Simulation summary

Formula; Symmetry; Functional; Heat of formation [eV/atom]; measured
GdZnSn2 intermetallic; No. 129; r2SCAN meta-GGA; -0.47; -
SrLaAu intermetallic; No. 63; r2SCAN meta-GGA; -0.52; -
T-YTaO4; I41/a; r2SCAN meta-GGA; -3.55; YTaO4 (M' monoclinic, P2/c): formation enthalpy = -2067 kJ/mol (powder, 298 K, oxide melt solution calorimetry with literature oxide enthalpies)
Ag2LaSbSe4; No. 74; r2SCAN+rVV10; -0.81; -
CoNiRh intermetallic; No. 11; r2SCAN meta-GGA; 0.02; -
Fe5Rh6Pt; Cmmm; r2SCAN meta-GGA; -0.19; -
calcium palladium silicide (CaPd3Si2); No. 191; r2SCAN meta-GGA; -0.75; -
Rb2AgF6; C2/m; r2SCAN meta-GGA; -2.02; -
Ag2O3Te; No. 14; r2SCAN meta-GGA; -0.64; -
MnO7SbY2; No. 74; r2SCAN+U; -2.88; -
BrF4K; No. 140; r2SCAN meta-GGA; -1.74; formation enthalpy = -967.4 kJ/mol (quoted from Shagalov's 2010 dissertation)
potassium titanium sulfide (K3TiS3); No. 12; r2SCAN+rVV10; -1.52; -